First-principles data

Nb2Ru2CN2 (Imm2) by HSE06 -> ΔE_f -0.3 eV/atom
HgZn2SeTe2 (Imm2), +0.5% uniaxial strain along [010] by HSE06 -> calculated minimum direct energy gap 1.048 eV, elastic strain energy 0.134 meV per atom, uniaxial stress (tension positive) 0.295 GPa
ordered Ga0.75Al0.25P0.5As0.5 (R3m) by PET-MAD-S 1.6 (machine-learned potential) -> cell volume per atom 22 Å^3/atom
ordered Zr0.5Ti0.5MoSi2 (Pm) by PBEsol -> lowest zone-center optical phonon frequency (negative if imaginary) 145.2 cm⁻¹
Ni3C (R-3c), +2% uniaxial strain along [11-20] by r2SCAN+rVV10 -> DOS within ~0.2 eV of E_F 0.614 states/eV per atom, elastic strain energy 1.828 meV per atom, uniaxial stress (tension positive) 3.245 GPa
Hf4CoSi (I422), on the lattice of Ta4CoSi by WC -> DOS within ~0.2 eV of E_F 0.837 states/eV per atom
KBiSeTe (R3m) by mBEEF -> cell volume per atom 34 Å^3/atom
Cu2HgPbTe4 (I-42m) by SOGGA -> ΔE_f 0.0 eV/atom
TiAg (P4/mmm) by r2SCAN -> cell volume per atom 17 Å^3/atom [lab value: volume 17.17 Å³/atom (diffraction)]
RbScZnBrCl5 (P1) by PBEsol -> ΔE_f -1.8 eV/atom
B1 titanium carbide, -1% uniaxial strain along [111] by r2SCAN -> cell volume per atom 10 Å^3/atom [lab value: unstrained TiC (Fm-3m): volume 10.13 Å³/atom (diffraction)]
MoSi2-type TaNi2 by r2SCAN -> ΔE_f -0.3 eV/atom
ordered Mg0.5Zn0.5O (P4/nmm), at 8 GPa by r2SCAN -> calculated VBM–CBM gap 2.9 eV [lab value: Mg0.5Zn0.5O (alloy): band gap 4.5 eV (film)]
Cs2AuAs (Cmcm), at 6 GPa by r2SCAN (remark: doubtful) -> static dielectric constant κ 11
HfTi2V6Mn3 (Immm), -1.2% biaxial strain in the (001) plane by PBEsol -> DOS within ~0.4 eV of E_F 1.031 states/eV per atom, elastic strain energy 4.190 meV per atom, average of the two in-plane principal stresses (tension taken as positive) -4.217 GPa
Y2SiTe (P4/mmm) by r2SCAN -> DOS within ~0.2 eV of E_F 0.222 states/eV per atom, average Fermi velocity 5.114 10⁵ m/s
CaAuRuSi2 (I-4m2) by MACE-MPA-0 (machine-learned potential) -> C44 51.85 GPa, isotropic Poisson ratio (VRH) 0.317, v_L (polycrystal) 4.886 km s⁻¹, aggregate shear-wave velocity V_S 2.531 km s⁻¹, Debye temperature derived from elastic moduli 323.2 K
Al5B2P2Sb5 (R3m), on the lattice of Al5B2P2As5 by r2SCAN -> DOS within ~0.4 eV of E_F 0.100 states/eV per atom
LiCu3TiTe4 (P-43m), +4.5% biaxial strain in the (111) plane by HSE06 -> cell volume per atom 27 Å^3/atom
ordered Cd0.25Hg0.25Zn0.5S (P3m1) by PET-OMAD-S+D3(BJ) (machine-learned potential) -> C44 17.97 GPa, isotropic Poisson ratio (VRH) 0.363, v_L (polycrystal) 4.208 km s⁻¹, aggregate shear-wave velocity V_S 1.951 km s⁻¹, Debye temperature derived from elastic moduli 235.8 K
Ca2CdTeO6 (Fm-3m) by r2SCAN -> electron effective mass 0.28 m0
FeRh3AlGa (I4/mmm) by PBEsol -> ΔE_f -0.6 eV/atom
ordered Hf0.5Zr0.5RhAs (P-4m2) by revPBE0 -> calculated minimum direct energy gap 2.144 eV
LaCuGe (P-6m2) by PBEsol -> ρλ figure of merit for basal-plane transport 23.70 10⁻¹⁶ Ω m², ρ × λ parallel to the c axis 31.18 10⁻¹⁶ Ω m²
NbIrCo2 (P4/mmm), +1.6% biaxial strain in the (110) plane by r2SCAN -> a-axis lattice constant 3.742 angstrom, unit-cell parameter c 3.755 angstrom, theoretical density 12.73 g/cm³, ⟨d_NN⟩ 2.613 angstrom, minimum first-shell distance around Ir 2.613 angstrom, maximum first-shell Ir–neighbour separation r_max 2.678 angstrom
PbGeSi (C2/m), on the lattice of SnGeSi by PBEsol -> DOS within ~0.2 eV of E_F 0.132 states/eV per atom
As3P (P-1) by rVV10 -> ΔE_f 0.0 eV/atom
Cs3KAuCl3 (P4/mmm) by r2SCAN -> electron effective mass 0.88 m0
Al3BSb3As (Amm2) by PBEsol -> shear modulus (VRH average) 37.90 GPa, Young's modulus (Voigt–Reuss–Hill average) 95.39 GPa, highest phonon frequency at q = 0 for the cell used in the calculation 526.3 cm⁻¹, mixing enthalpy with respect to Amm2 Al3BSb4 and Amm2 Al3BAs4 -39.93 meV per atom, isotropic Poisson ratio (VRH) 0.259, calculated Vickers hardness (empirical relation) 5.723 GPa
CdZn2Te3 (P3m1) by LDA -> cell volume per atom 29 Å^3/atom
HfW2N (P4/nmm) by r2SCAN -> theoretical density 16.74 g/cm³, ⟨d_NN⟩ 2.336 angstrom, a-axis lattice constant 3.182 angstrom, unit-cell parameter c 10.97 angstrom, mean first-shell distance at the W site 2.721 angstrom
La3FeIn (P4mm) by PET-OMat-S (machine-learned potential) (remark: without LO-TO splitting) -> highest Γ-point phonon frequency 173 cm⁻¹